## tetragonal SrGaO in P4/nmm, No. 129
r2SCAN meta-GGA results
formation energy from the elements: -1.94 eV atom⁻¹

## monoclinic Bi<sub>14</sub>Fe<sub>12</sub>O<sub>39</sub> in C2, No. 5
r2SCAN+rVV10 results
formation energy from the elements: -1.44 eV atom⁻¹

## monoclinic Ca<sub>2</sub>Mn<sub>2</sub>C<sub>3</sub> in C2/m, No. 12
r2SCAN meta-GGA results
formation energy from the elements: -0.09 eV atom⁻¹

## NiSc2SbO6 in P-1
r2SCAN+U+rVV10 results
formation energy from the elements: -2.67 eV atom⁻¹

## tetragonal IrPtSnSiSb in P4/nmm, No. 129
r2SCAN+rVV10 results
formation energy from the elements: -0.39 eV atom⁻¹

## trigonal Co<sub>2</sub>Pt in P-3m1, No. 164
r2SCAN meta-GGA results
formation energy from the elements: 0.01 eV atom⁻¹

## tetragonal MnFe<sub>2</sub>B<sub>2</sub> in P4/mbm, No. 127
r2SCAN meta-GGA results
formation energy from the elements: -0.26 eV atom⁻¹

## vaesite (nickel disulfide)
r2SCAN meta-GGA results
formation energy from the elements: -0.43 eV atom⁻¹
experiment: formation enthalpy -34 kcal/mol (298 K)

## B1 thorium monocarbide
DFT (PBEsol) results
formation energy from the elements: -0.26 eV atom⁻¹
experiment: formation enthalpy -125.6 kJ/mol (298 K)

## hexagonal CaAs in P6<sub>3</sub>/mmc, No. 194, spin-unpolarized
r2SCAN meta-GGA results
formation energy from the elements: -1.28 eV atom⁻¹

## orthorhombic NbNi<sub>3</sub>P<sub>3</sub> in Cmcm, No. 63
r2SCAN+rVV10 results
formation energy from the elements: -0.54 eV atom⁻¹

## monoclinic Ba<sub>3</sub>HfO<sub>5</sub> in C2, No. 5
r2SCAN meta-GGA results
formation energy from the elements: -3.27 eV atom⁻¹

## tetragonal Bi<sub>4</sub>Te<sub>5</sub> in P4/mmm, No. 123
r2SCAN+rVV10 results
formation energy from the elements: 0.00 eV atom⁻¹
experiment: Bi4Te5 (P-3m1): formation enthalpy -149.2 kJ/mol (powder, 298 K, EMF of concentration cells)

## monoclinic magnesium aluminate (MgAl<sub>2</sub>O<sub>4</sub>) in P2<sub>1</sub>, No. 4
r2SCAN meta-GGA results
formation energy from the elements: -3.04 eV atom⁻¹
experiment: MgAl2O4 (Fd-3m): formation enthalpy -2299.1 kJ/mol (298.15 K, oxide melt solution calorimetry)

## monoclinic MgV<sub>3</sub>Si<sub>2</sub>O<sub>8</sub> in C2/c, No. 15
r2SCAN+U results
formation energy from the elements: -2.73 eV atom⁻¹

## monoclinic MgZrSe<sub>3</sub> in P2<sub>1</sub>/m, No. 11
r2SCAN+rVV10 results
formation energy from the elements: -1.47 eV atom⁻¹

## monoclinic Ga<sub>3</sub>AlO<sub>3</sub> in C2/m, No. 12
r2SCAN meta-GGA results
formation energy from the elements: -1.80 eV atom⁻¹

## Mn(SO4)2 in P-3
r2SCAN+U+rVV10 results
formation energy from the elements: -1.47 eV atom⁻¹

## La2PNSe4 in P21
r2SCAN+rVV10 results
formation energy from the elements: -1.52 eV atom⁻¹

## orthorhombic GeMo<sub>2</sub>O<sub>6</sub> in Pnnm, No. 58
r2SCAN+U results
formation energy from the elements: -1.97 eV atom⁻¹

## Sb2Se2S in R-3m
r2SCAN+D4 results
formation energy from the elements: -0.27 eV atom⁻¹

## Mo2Be17 in P63/mmc
r2SCAN meta-GGA results
formation energy from the elements: -0.14 eV atom⁻¹

## triclinic Ge<sub>2</sub>WO<sub>5</sub> in P-1, No. 2
r2SCAN meta-GGA results
formation energy from the elements: -1.77 eV atom⁻¹

## GeS in R-3m
r2SCAN+rVV10 results
formation energy from the elements: -0.27 eV atom⁻¹
experiment: GeS (Pnma): formation enthalpy -69 kJ/mol (298 K)

## monoclinic Sc<sub>2</sub>W<sub>2</sub>C<sub>3</sub> in C2/m, No. 12, spin-unpolarized
r2SCAN meta-GGA results
formation energy from the elements: -0.51 eV atom⁻¹

## tetragonal Sr<sub>3</sub>VO<sub>5</sub> in I4/mcm, No. 140
r2SCAN+U results
formation energy from the elements: -3.01 eV atom⁻¹

## orthorhombic Ca<sub>2</sub>OTe in Cmcm, No. 63
r2SCAN meta-GGA results
formation energy from the elements: -2.46 eV atom⁻¹

## tetragonal Ba<sub>3</sub>Sc<sub>2</sub>Cr<sub>2</sub>Si<sub>2</sub>O<sub>5</sub> in I4/mmm, No. 139
SCAN results
formation energy from the elements: -2.31 eV atom⁻¹

## cubic MnFe<sub>2</sub> in Fd-3m, No. 227
r2SCAN meta-GGA results
formation energy from the elements: 0.13 eV atom⁻¹

## tetragonal MoN<sub>9</sub> in I4/m, No. 87
r2SCAN meta-GGA results
formation energy from the elements: 0.05 eV atom⁻¹

## Zn3ScN3 in P63/mmc
r2SCAN meta-GGA results
formation energy from the elements: -0.65 eV atom⁻¹

## monoclinic Sr<sub>3</sub>NiO<sub>5</sub> in C2/m, No. 12
r2SCAN+U results
formation energy from the elements: -2.16 eV atom⁻¹